DFT results

PBE+D3(BJ) gives HfTiCl8 (P2) (remark: doubtful) a hole conductivity effective mass (directional harmonic mean) of 2.039 m_0.
PET-OMat-S (machine-learned potential) predicts that VMnPSb (P3m1, trigonal) (2 GPa) has a volume per atom of 15.7 Å³ per atom.
GGA-PBEsol gives SnPtCuAu (F-43m, cubic) an electronic DOS in a window of about ±0.2 eV centered on the Fermi energy of 0.409 states/eV per atom and a mean Fermi velocity ⟨v<sub>F</sub>⟩ of 8.669 10⁵ m/s.
GGA-PBEsol predicts that W<sub>3</sub>Ti<sub>2</sub>NbN<sub>6</sub> (P3m1, trigonal) (5 GPa) has an electronic DOS in a window of about ±0.4 eV centered on the Fermi energy of 0.392 states/eV per atom.
LAK gives TaCrTiC (P-3m1) (at 15 GPa) an electronic DOS in a window of about ±0.2 eV centered on the Fermi energy of 0.814 states/eV per atom.
Stillinger-Weber (force field) gives Hg<sub>4</sub>S<sub>2</sub>TeSe (P-4m2, tetragonal) ((110) biaxial strain, ε = +2.4%) a volume per atom of 28.3 Å³ per atom.
As measured, SbO2 (C2/c) has a volume of 12.66 Å³/atom (diffraction). DFT-LDA gives beta-SbO<sub>2</sub> a volume per atom of 12.4 Å³ per atom.
HSE predicts that VLaSe<sub>4</sub> (P-6m2, hexagonal) has a calculated band-gap energy of 0.00 eV.